DFT results

Calculations on ScPtPdZn (space group I-4m2) with optB88-vdW yield a volume of 16.0 Å³ per atom. Calculations on MgLuNi2P2 (space group P-3m1) with r²SCAN+rVV10 yield a volume of 15.1 Å³ per atom. Calculations on Pb2SiC (space group P3m1) with optPBE-vdW yield a volume of 22.1 Å³ per atom. With r2SCAN meta-GGA, we obtain for NiSc (space group Pm-3m) a volume of 15.6 Å³ per atom. When it is measured, the volume is 15.94 Å³/atom (diffraction).